DFT results

orthorhombic PdSe₂ (Pbca), -1% uniaxial strain along [100]; rev-vdW-DF2; volume 21 Å³ per atom [measured: unstrained PdSe2 (Pbca): volume 21.20 Å³/atom (diffraction)]
orthorhombic CrTi₂ (Cmcm), -1.5% biaxial strain in the (001) plane; DFT-HSE06; volume 15 Å³ per atom
orthorhombic AuIn₃Ni₂ (Cmmm); MACE-MPA-0 (machine-learned potential); volume 19 Å³ per atom
monoclinic ordered In₀.₇₅Ga₀.₂₅P₀.₇₅As₀.₂₅ (Pm); N12-SX; volume 25 Å³ per atom
KNa2Sb (Fm-3m), -0.8% biaxial strain in the (001) plane; PET-MAD-S 1.6 (machine-learned potential); volume 28 Å³ per atom
rhombohedral Al₂Ga₃N₄P (R3m), -0.5% biaxial strain in the (10-10) plane; r2SCAN+D3(BJ); volume 12 Å³ per atom
orthorhombic ordered InAs₀.₂₅Sb₀.₇₅ (Pmm2), +1% biaxial strain in the (001) plane; DFT-HSE06; volume 34 Å³ per atom
Hf3Ga (Pm-3n); DFT (LDA); volume 19 Å³ per atom
Hf2VIn (P4/mmm); DFT-HSE06; volume 20 Å³ per atom
monoclinic ordered Ga₀.₂₅Sc₀.₂₅In₀.₅N (Cm), +2% biaxial strain in the (100) plane; MACE-MPA-0 (machine-learned potential); volume 12 Å³ per atom
tetragonal Li₂MgS₄Sb (I-42m); DFT-HSE06; volume 23 Å³ per atom
Ca2HgI4 (R-3m); optB86b-vdW; volume 40 Å³ per atom
ω-Fe (P6/mmm); DFT-HSE06; volume 13 Å³ per atom [measured: Fe (Im-3m): volume 11.84 Å³/atom (diffraction)]
orthorhombic Ir₃Li₃SiSn₂Ti₃ (Imm2); DFT-PBEsol; volume 14 Å³ per atom
IrAgCu3 (Cm); DFT-PBEsol; volume 13 Å³ per atom
hexagonal MoSe₄Ta (P-6m2); HSE06+D3(BJ); volume 20 Å³ per atom